We ran HSE06@PBE on MgGeP2 [I-42d] and found that its calculated lowest direct bandgap is 2.151 eV. Experimentally, MgGeP2 (sphalerite, F-43m) has a band gap of 2.0 eV.

When ScGaO3 [Cm] is calculated with hybrid DFT (HSE06), the calculated lowest direct bandgap is 4.510 eV.

We ran HSE06@PBE on orthorhombic Al3B5N8 [No. 25] (at 2 GPa) and found that its calculated lowest direct bandgap is 4.098 eV.

When tetragonal ordered Hf0.5Zr0.5O2 [No. 115] (-1.5% biaxial strain in the (001) plane, other dimensions held) is calculated with GW (G0W0 from LDA), the calculated lowest direct bandgap is 6.273 eV.

When orthorhombic HfSnO4 [No. 65] is calculated with hybrid DFT (HSE06), the calculated lowest direct bandgap is 4.288 eV.

We ran LAK on trigonal CaTiMoO6 [No. 149] (+1% uniaxial strain along [0001]) and found that its calculated lowest direct bandgap is 3.259 eV.

We ran DFT (PBEsol) on hexagonal CrSi2 (chromium disilicide) [No. 181] (-2.25% biaxial strain in the (0001) plane, other dimensions held) and found that its calculated lowest direct bandgap is 0.635 eV. When unstrained CrSi2 (P6222) is measured, the smallest direct gap is 0.67 eV (optical absorption).

We ran hybrid DFT (HSE06) on monoclinic ordered Si0.5Ge0.5 [No. 8] (+1.6% biaxial strain in the (010) plane) and found that its calculated lowest direct bandgap is 1.515 eV.

When ZrO2 [Pca21] (+3% biaxial strain in the (100) plane, other dimensions held) is calculated with DFT (PBE), the calculated lowest direct bandgap is 3.870 eV. As measured, unstrained ZrO2 (monoclinic, P21/c) has a smallest direct gap of 5.3 eV (electron energy loss spectroscopy).

We ran LDA (VWN) on Ba2CaCl6 [I4/mmm] and found that its calculated lowest direct bandgap is 4.363 eV.

When BaSrTi2O6 [Fm-3m] (-4.5% biaxial strain in the (001) plane) is calculated with hybrid DFT (HSE06), the calculated lowest direct bandgap is 3.130 eV. When BaSrTi2O6 (alloy, Pm-3m) is measured, the smallest direct gap is 3.96 eV (film, optical transmittance).

When AlB3N4 [Pmm2] (at 4 GPa) is calculated with PBEsol+D3(BJ), the calculated lowest direct bandgap is 2.504 eV.

We ran PW91 on trigonal MgSc2Si2O8 [No. 165] and found that its calculated lowest direct bandgap is 4.868 eV.

We ran PBE0 on normal spinel dimagnesium titanate and found that its calculated lowest direct bandgap is 6.947 eV.

We ran GW (G0W0 from PBE) on orthorhombic NaNbO3 (sodium niobium oxide) [No. 38] and found that its calculated lowest direct bandgap is 4.364 eV. Experiment gives NaNbO3 (Pbcm) a smallest direct gap of 4.45 eV (295 K, spectroscopic ellipsometry).

When monoclinic Rb2N2O3S3 [No. 6] is calculated with HSE06@PBE, the calculated lowest direct bandgap is 2.303 eV.

We ran DFT (PBEsol) on orthorhombic RuSe2 (ruthenium diselenide) [No. 58] (-2.4% uniaxial strain along [010], other dimensions held) and found that its calculated lowest direct bandgap is 1.179 eV.

We ran revPBE on rhombohedral ordered Zr0.75Hf0.25O2 [No. 166] and found that its calculated lowest direct bandgap is 3.639 eV.

When tetragonal ordered PbHf0.5Ti0.5O3 [No. 87] (+1.6% biaxial strain in the (001) plane, other dimensions held) is calculated with DFT (PBEsol), the calculated lowest direct bandgap is 2.313 eV.

When monoclinic ordered WS1.25Se0.75 [No. 6] (+3% biaxial strain in the (001) plane) is calculated with PBE+D3(BJ), the calculated lowest direct bandgap is 1.187 eV.

When a 2D form of ordered W0.5Mo0.5S2 is calculated with hybrid DFT (HSE06), the calculated lowest direct bandgap is 2.328 eV.

When scotlandite (lead(II) sulfite) (-1% uniaxial strain along [001]) is calculated with DFT (PBEsol), the calculated lowest direct bandgap is 3.281 eV.

When rhombohedral LaAlO3 [R-3c] (+2% uniaxial strain along [0001]) is calculated with HSE06+D3(BJ), the calculated lowest direct bandgap is 5.537 eV. Experiment gives unstrained LaAlO3 (R-3c) a band gap of 5.6 eV (single crystal, optical measurement).

When cubic HgF2 (mercury(II) fluoride) [No. 225] (at 2.5 GPa) is calculated with GLLB-SC, the calculated lowest direct bandgap is 3.053 eV.

When tetragonal ordered Ba0.5Ca0.5ZrO3 [No. 123] is calculated with hybrid DFT (HSE06), the calculated lowest direct bandgap is 4.795 eV.

When rhombohedral YSc2InN4 [No. 160] (-3.6% biaxial strain in the (0001) plane, other dimensions held) is calculated with DFT (PBEsol), the calculated lowest direct bandgap is 1.222 eV.

We ran hybrid DFT (HSE06) on Tl2Ga2SSe3 [P3m1] (remark: doubtful: the step to a band edge, which was taken from another method's bands, may not hold here) and found that its calculated lowest direct bandgap is 0.406 eV.

When trigonal ZrPtS2Se2 [No. 156] (+0.75% shear strain between [0001] and [1-100]) is calculated with hybrid DFT (HSE06), the calculated lowest direct bandgap is 1.188 eV.

When trigonal ordered BiTe0.5Se0.5 [No. 156] (+2% biaxial strain in the (0001) plane) is calculated with rVV10 (remark: doubtful: the gap is so narrow that the bands may be crossed or inverted), the calculated lowest direct bandgap is 0.119 eV.

When orthorhombic TiGe3O8 [No. 71] (on the lattice of SiGe3O8) is calculated with MS2, the calculated lowest direct bandgap is 2.458 eV.

When GaAlAs2 [Cm] (+1.5% uniaxial strain along [100]) is calculated with HSE06@PBE, the calculated lowest direct bandgap is 1.721 eV.

We ran rVV10 on h-BN [P63/mmc] and found that its calculated lowest direct bandgap is 3.591 eV. Experimentally, BN (hexagonal (layered), P63/mmc) has a smallest direct gap of 6.42 eV (film, 300 K, photocurrent excitation spectroscopy).